Calculations on tetragonal Ti5Cu3 (space group P4/mmm) with MACE-MPA-0 (machine-learned potential) yield a Voigt–Reuss–Hill shear modulus of 45.71 GPa, a VRH-averaged elastic modulus E of 123.1 GPa, an elastic stiffness coefficient c11 of 176.6 GPa, an elastic stiffness coefficient c12 of 93.64 GPa, an elastic stiffness coefficient c13 of 125.9 GPa and an elastic stiffness coefficient c33 of 169.8 GPa.
With PBEsol, we obtain for monoclinic ordered FrTlI1.5Br0.5 (space group Pm) (-1% [001] uniaxial strain) (remark: without LO-TO splitting) an ω_max(Γ) of 73 cm⁻¹.
Calculations on MoMn2Al (space group Fm-3m) with MS2 (remark: doubtful) yield a mean atomic volume of 14 Å³ per atom.
Measurements on unstrained MgGeO3 (R-3) find a volume of 9.67 Å³/atom (diffraction). Calculations on ilmenite-type MgGeO3 (space group R-3) (+3% biaxial strain in the (10-10) plane) with PBEsol yield a mean atomic volume of 10 Å³ per atom.
With PET-OMAD-S (machine-learned potential), we obtain for La2Ag4ZnIn3 (space group Amm2) (+2.25% shear strain between [100] and [010]) (remark: without LO-TO splitting) an ω_max(Γ) of 220 cm⁻¹.
Calculations on tetragonal Ag2WS4 (space group I-42m) with rVV10 yield a maximum zone-centre vibrational frequency of the computational cell of 426.5 cm⁻¹.
With r²SCAN, we obtain for rhombohedral In3B2P2Sb3 (space group R3m) a lowest zone-center optical phonon frequency (negative if imaginary) of 25.03 cm⁻¹.
Calculations on cubic ordered FrBa0.5Sr0.5F3 (space group Fm-3m) ((111) plane strained biaxially by -1%) with HISS yield a lowest zone-center optical phonon frequency (negative if imaginary) of -71.13 cm⁻¹.
Calculations on monoclinic ordered Ba0.5Sr1.5MgSb2 (space group Cm) with vdW-DF yield a calculated bandgap of 1.2 eV.
Calculations on trigonal ordered Cd0.75Hg0.25S0.75Se0.25 (space group P3m1) with PET-OMAD-S+D3(BJ) (machine-learned potential) yield an E_form of -0.5 eV/atom.
With LDA, we obtain for monoclinic AlBN2 (space group Cm) a mean atomic volume of 9 Å³ per atom.
Calculations on zinc-blende BeS (space group F-43m) with PBEsol (remark: without LO-TO splitting) yield an ω_max(Γ) of 575 cm⁻¹.
Calculations on monoclinic ordered Hf0.5Ti0.5Te2 (space group P2/m) with HISS+SOC yield a calculated bandgap of 0.0 eV.
Calculations on PbAt2 (space group P63mc) with rVV10 yield a CBM effective mass of 0.19 m0.
Experiment gives unstrained InSe (P-6m2) a band gap of 1.31 eV (4 K, near-band-edge photoluminescence peak). Calculations on epsilon-InSe (space group P-6m2) ((0001) plane strained biaxially by -1.2%) with r2SCANh yield a calculated smallest direct gap of 1.541 eV.
With PBEsol, we obtain for tetragonal RuPt4 (space group I4/m) a mean atomic volume of 15 Å³ per atom.
Calculations on KGeAs (space group P3m1) with PET-OMat-S (machine-learned potential) yield an elastic stiffness coefficient c44 of 16.13 GPa, a VRH Poisson's ratio of 0.250, an isotropic aggregate VP of 3.750 km s⁻¹, a transverse sound velocity vt of the polycrystalline aggregate of 2.166 km s⁻¹ and a Debye characteristic temperature from elastic data of 234.7 K.
As measured, ZrC (Fm-3m) has a formation enthalpy of -188 kJ/mol (298 K). Calculations on rock-salt ZrC (space group Fm-3m) with HSE06 (remark: doubtful: it includes the strain energy of another functional's geometry) yield an E_form of -1.0 eV/atom.
Calculations on tetragonal ordered KCaSb0.5As0.5 (space group P4mm) with PBEsol yield a mass density of 2.795 g/cm^3, an average distance from each atom to its closest neighbor of 3.126 Å, an a-axis length of 5.161 Å, a lattice constant c of 7.917 Å and a mean bond length between the Sb site and its 4 nearest neighbours of 3.103 Å.
Calculations on trigonal ordered In0.5Ga0.5Se0.5Te0.5 (space group P3m1) ((0001) plane strained biaxially by -1%) with HSE06+D3 (remark: without LO-TO splitting) yield an ω_max(Γ) of 261 cm⁻¹.
With PBEsol, we obtain for Au4AgIn (space group C2/m) (+0.8% uniaxial strain along [001]) a mean atomic volume of 18 Å³ per atom.
With r²SCAN, we obtain for tetragonal VNi5 (space group P4/mmm) (remark: without LO-TO splitting) an ω_max(Γ) of 295 cm⁻¹.
With r²SCAN, we obtain for orthorhombic Cs2SiAsP (space group Ima2) an E_form of -0.6 eV/atom.
With HISS, we obtain for rhombohedral Sc2SnP (space group R-3m) a Debye characteristic temperature from elastic data of 377.3 K.